{"compound": "wurtzite InAs", "system": "+0.8% [0001] uniaxial strain", "method": "SCAN0", "computed direct band gap [eV]": 1.262, "experiment": "InAs (wurtzite, P63mc): band gap = 0.44 eV (nanostructure, 300 K, polarized photocurrent spectroscopy)"}
{"compound": "RbYS2", "space_group": "R-3m", "system": "constrained to the CsYS2 lattice", "method": "PBE0-1/3", "computed direct band gap [eV]": 5.061}
{"compound": "CdGeO3", "space_group": "R-3", "system": "on the lattice of ZnGeO3", "method": "DD-RSH-CAM", "computed direct band gap [eV]": 6.143}
{"compound": "CsGeAs", "space_group": "P3m1", "method": "sX-LDA", "computed direct band gap [eV]": 0.540}
{"compound": "Sr2AuO2Cl", "space_group": "R-3m", "method": "r2SCANh", "computed direct band gap [eV]": 3.728}
{"compound": "HfSnS4", "space_group": "P-3m1", "system": "on the lattice of HfTiS4", "method": "HSE06+D3(BJ)", "computed direct band gap [eV]": 2.308}
{"compound": "Sc6GaN7", "space_group": "I4/mmm", "method": "DD-RSH-CAM", "computed direct band gap [eV]": 1.232}
{"compound": "BaSiSe3", "space_group": "C2/m", "method": "r2SCANh", "computed direct band gap [eV]": 3.364}
{"compound": "ordered MgS0.5Se0.5", "space_group": "R-3m", "system": "(0001) biaxial strain, ε∥ = -3%, ε⊥ = 0", "method": "HSE06", "computed direct band gap [eV]": 3.828}
{"compound": "Ba3In2As3P", "space_group": "C2", "method": "HSE06", "computed direct band gap [eV]": 1.501}
{"compound": "BaNb2O6", "space_group": "C2/m", "system": "constrained to the SrNb2O6 lattice", "method": "RS-DDH", "computed direct band gap [eV]": 5.661, "experiment": "unstrained BaNb2O6 (C2221): band gap = 3.84 eV (powder, diffuse reflectance)"}
{"compound": "BeCd2ZnS4", "space_group": "R3m", "system": "+2.4% [11-20] uniaxial strain", "method": "HSE06", "computed direct band gap [eV]": 2.579}
{"compound": "B2NP", "space_group": "Pmc21", "method": "r2SCAN0", "computed direct band gap [eV]": 2.748}
{"compound": "zinc-blende GaN", "system": "uniaxial [111] strain of +2.25%, laterally clamped", "method": "HSE06", "computed direct band gap [eV]": 2.776, "experiment": "unstrained GaN (zincblende, F-43m): band gap = 3.3 eV (0 K)"}
{"compound": "Ta2O5", "space_group": "C2/m", "method": "HSE06", "remark": "doubtful: a label or description may not fit the structure that was computed", "computed direct band gap [eV]": 4.815, "experiment": "Ta2O5 (Amm2): band gap = 4.0 eV (powder, diffuse reflectance)"}
{"compound": "CsCaP", "space_group": "P4/nmm", "system": "under 2 GPa pressure", "method": "r²SCAN", "computed direct band gap [eV]": 2.011}